We ran DFT-PBE on Ga4AlSb5 (R3m) and found that its volume is 30 Å³/atom.
When Al2NP (P3m1) ((0001) plane strained biaxially by -4.5%, remaining dimensions unchanged) is calculated with PET-OMat-S (machine-learned potential), the energy relative to the unstrained cell is 48.71 meV/atom and the mean in-plane stress, positive in tension is -12.59 GPa.
We ran PW91 on perovskite CsCdF3 ((001) plane strained biaxially by -2.4%, remaining dimensions unchanged) and found that its calculated smallest direct gap is 4.874 eV.
When NaLaPb2O6 (I-42m) (at the lattice parameters of NaLaTi2O6) is calculated with DFT-PBE, the electron effective mass is 0.25 m_e.
When a sheet of ZrSSe (on the lattice of SnSSe) is calculated with HSEsol, the ionization potential is 6.4 eV.
We ran PET-OMAD-S (machine-learned potential) on C5Si3 (P3m1) and found that its volume is 9 Å³/atom.
We ran DFT-PBEsol on Ta2TiVC4 (P2/m) (+3% (001) biaxial strain) and found that its density of states within about 0.2 eV of the Fermi level is 0.419 states/eV per atom, its energy relative to the unstrained cell is 34.03 meV/atom and its mean in-plane stress, positive in tension is 17.34 GPa.
We ran PET-OMat-S (machine-learned potential) on Pb3GeSn2 (P3m1) (at 2 gigapascals) and found that its volume is 36 Å³/atom.
We ran DFT-HSE06 on CaPbHf2O6 (Amm2) and found that its calculated band gap is 4.4 eV.
When MgZnO2 (R-3m) (-2% uniaxial strain along [0001]) is calculated with DFT-PBEsol, the lattice constant a is 3.018 Å, the lattice constant c is 28.76 Å, the density is 5.346 g/cm³, the mean distance to the nearest neighbour is 2.106 Å, the shortest distance from Mg to its first shell of neighbours is 2.093 Å and the longest distance from Mg to its first shell of neighbours is 2.110 Å.
We ran PET-OMAD-S (machine-learned potential) on Hf2CSn MAX phase (P6_3/mmc) and found that its formation energy is -0.9 eV/atom.
We ran DFT-r2SCAN on θ-TaN (P-6m2) (remark: without LO-TO splitting) and found that its highest zone-center phonon is 548 cm-1.
When KSn2 (Fd-3m) (at the lattice parameters of KBi2) is calculated with DFT-PBEsol, the calculated band gap is 0.0 eV.
We ran PET-OMAD-S (machine-learned potential) on GeSc2Se2Te2 (P1) and found that its shear modulus (Hill average) is 28.53 GPa, its Young's modulus (Hill average) is 71.47 GPa, its highest zone-centre vibration of the computed cell is 262.0 cm⁻¹ and its energy relative to the Imm2 order is 23.79 meV/atom.
We ran HSE06@PBE on InAl7N8 (P3m1) (+2% biaxial strain in the (10-10) plane) and found that its calculated smallest direct gap is 2.328 eV.
We ran DFT-PBEsol on InBP2 (R3m) (+2.4% biaxial strain in the (0001) plane) and found that its volume is 19 Å³/atom.
We ran mBJ on Si3Ge2C3 (Cmm2) (-0.75% (001) biaxial strain) (remark: doubtful: the gap is so narrow that the bands may be crossed or inverted) and found that its calculated smallest direct gap is 0.095 eV.
Experimentally, CuGaO2 (R-3m) has a volume of 11.32 Å³/atom (diffraction). We ran PBE+D3(BJ) on CuGaO2 (P3m1) and found that its volume is 12 Å³/atom.
We ran DFT-PBE on TiCrN (P3m1) (remark: doubtful: the average over energy may be far from the value at the Fermi level itself, and can even change the other way) and found that its density of states within about 0.2 eV of the Fermi level is 0.456 states/eV per atom.
We ran PET-OMAD-S+D3(BJ) (machine-learned potential) on In3GaTe2Se2 (P3m1) (+2.4% biaxial strain in the (0001) plane) and found that its volume is 30 Å³/atom.
When FePtNi (I4mm) is calculated with EAM (force field), the volume is 12 Å³/atom.
We ran DFT (LDA) on Li8IrO6 (R-3) (at 2.5 GPa) and found that its magnetic moment is 0.1 μB/atom.
We ran DFT-PBE on Mg2SnSiO6 (R3) (at the lattice parameters of Mg2GeSiO6) and found that its mean distance to the nearest neighbour is 1.858 Å and its mean distance from the Sn site to its 6 nearest neighbours is 2.051 Å.
When Cd2ZnSe3 (I-4m2) (+2% (001) biaxial strain) is calculated with DFT-PBE, the hole mass (harmonic mean over directions) is 0.164 m_e, the energy relative to the unstrained cell is 3.034 meV/atom and the mean in-plane stress, positive in tension is 0.942 GPa.